Calculated properties

Task: estimate the PBEsol+DMFT result for a P<sub>Se</sub> center in CsCrSe<sub>2</sub> (R-3m, #166) (1-in-14 replacement).
Answer: maximum PM-phase persistent d-shell moment 3.325 μ_B and highest instantaneous on-site magnetic moment of the d electrons 3.516 μ_B

Task: estimate the optB88-vdW result for a Sb<sub>Sn</sub> center (site 1 of 2) in ZrSnS<sub>3</sub>Se (P3m1, #156) (1-in-6 replacement) (remark: doubtful: it includes the strain energy of another functional's geometry).
Answer: substitutional energy 0.95 eV

Q: What does rev-vdW-DF2 give for a V<sub>Si</sub><sup>×</sup> center (site 2 of 3) in La<sub>2</sub>Rh<sub>3</sub>AlSi<sub>4</sub> (P-4m2, #115) (supercell of 30 atoms) (remark: doubtful: the average over energy may be far from the value at the Fermi level itself, and can even change the other way)?
A: The density of states N(E) averaged over approximately E<sub>F</sub> ± 0.4 eV is 0.577 states/eV per atom.

Task: estimate the r2SCAN+D3(BJ) result for a V<sub>Nb</sub><sup>×</sup> center (site 1 of 3) in Nb<sub>5</sub>C<sub>2</sub> (P-1, #2) (supercell of 28 atoms).
Answer: density of states N(E) averaged over approximately E<sub>F</sub> ± 0.4 eV 0.641 states/eV per atom

Task: estimate the MACE-MPA-0 (machine-learned potential) result for HfZrB4 (P6/mmm).
Answer: ΔE<sub>f</sub> -1.01 eV/atom

Q: What does HSE06 hybrid DFT give for V<sub>2</sub>MoAu (P4/nmm, #129)?
A: The calculated energy gap is 0.00 eV.

Q: What does DFT (PBEsol) give for MgCd<sub>2</sub>Se<sub>3</sub> (C2/m, #12)?
A: The ΔE<sub>f</sub> is -0.72 eV/atom.

Task: estimate the DFT-LDA result for the (001) surface of Nb2W (I4/mmm) (14.6 Å film) (remark: doubtful: it includes the strain energy of another functional's geometry).
Answer: γ<sub>surf</sub> 2.93 J m-2

Q: What does r2SCAN+rVV10 give for a (110)-oriented NbPd surface (P4/mmm, #123) (slab thickness = 11.8 Å) (remark: doubtful: it includes the strain energy of another functional's geometry)?
A: The γ<sub>surf</sub> is 2.54 J m-2.

Q: What does r2SCAN meta-GGA give for a (010)-oriented CaTi<sub>2</sub>WO<sub>8</sub> surface (C2/m, #12) (slab thickness = 9.6 Å)?
A: The electron affinity is 5.09 eV.

Task: estimate the DFT (PBEsol) result for MgFe<sub>6</sub>Ge<sub>6</sub> (P6/mmm, #191).
Answer: lattice parameter a 4.962 Å, c-axis length 7.885 Å, density ρ 7.853 g/cm3, mean nearest-neighbour (NN) spacing 2.467 Å and smallest interatomic separation 2.433 Å
In experiments on it, a = 5.067, c = 8.047 Å and the density is 7.3 g/cm³.

Q: What does HISS give for Hf3Ti2Se10 (C2/m)?
A: The calculated energy gap is 0.89 eV.

Task: estimate the r2SCAN+rVV10 result for a (10-11)-oriented CoNi<sub>2</sub>Al<sub>2</sub> surface (R-3m, #166) (slab thickness = 9.1 Å).
Answer: workfunction 4.38 eV

Q: What does PBEsol+DMFT give for a (100)-oriented Mn<sub>3</sub>Zn<sub>2</sub>Ga<sub>2</sub> surface (C2/m, #12) (slab thickness = 4.5 Å)?
A: The maximum PM-phase persistent d-shell moment is 3.068 μ_B and the highest instantaneous on-site magnetic moment of the d electrons is 3.312 μ_B.

Task: estimate the MACE-MPA-0 (machine-learned potential) result for an Ag<sub>Au</sub> center (next to 2 Au, 2 In and 6 Ni) in Ni<sub>2</sub>Au<sub>2</sub>In (C2/c, #15) (1-in-12 replacement).
Answer: substitutional energy 0.29 eV

Task: estimate the r2SCAN meta-GGA result for a (010)-oriented Ag<sub>2</sub>GeTe<sub>3</sub> surface (Imm2, #44) (slab thickness = 13.1 Å).
Answer: γ<sub>surf</sub> 0.21 J m-2

Task: estimate the OFR2 result for Pt substituting for Ir in UIrSi3 (I4mm) (1 in 5) (remark: doubtful: it includes the strain energy of another functional's geometry).
Answer: substitutional energy 0.25 eV

Task: estimate the HISS result for a (010)-oriented IrPTe surface (Pca2<sub>1</sub>, #29) (slab thickness = 12.1 Å).
Answer: calculated lowest direct band-gap energy E<sub>dir</sub> 1.635 eV

Q: What does optB88-vdW give for FeRhAl<sub>2</sub> (P4/mmm, #123)?
A: The density of states N(E) averaged over approximately E<sub>F</sub> ± 0.2 eV is 0.681 states/eV per atom, the mean Fermi velocity ⟨v<sub>F</sub>⟩ is 3.212 10⁵ m/s, the spin polarization near the Fermi level is -45.83 % and the maximum local spin moment is 0.335 μ_B.

Q: What does DFT (PBEsol) give for a (110)-oriented Mg<sub>3</sub>PdZn surface (C2/m, #12) (slab thickness = 8.7 Å)?
A: The calculated energy gap is 0.00 eV.

Q: What does DFT (PBEsol) give for a V<sub>Pt</sub><sup>×</sup> center (next to 4 Mn and 8 Pt) in MnCoPt<sub>6</sub> (P4/mmm, #123) (supercell of 32 atoms) (remark: not the ground state)?
A: The density of states N(E) averaged over approximately E<sub>F</sub> ± 0.4 eV is 1.139 states/eV per atom, the spin polarization near the Fermi level is -19.88 % and the maximum local spin moment is 3.794 μ_B.

Task: estimate the DFT (PBEsol) result for a neutral Mg vacancy (next to 12 Mg) in Mg7In (Fm-3m) (64-atom cell).
Answer: density of states N(E) averaged over approximately E<sub>F</sub> ± 0.4 eV 0.439 states/eV per atom

Q: What does optB88-vdW give for V<sub>3</sub>Al<sub>2</sub>C (P4<sub>1</sub>32, #213) (remark: doubtful: it includes the strain energy of another functional's geometry)?
A: The ΔE<sub>f</sub> is -0.42 eV/atom.

Task: estimate the DFT-LDA result for Ti<sub>2</sub>CoIrAs<sub>2</sub> (P-4m2, #115).
Answer: ΔE<sub>mix</sub> vs. F-43m TiIrAs and F-43m TiCoAs 24.51 meV/atom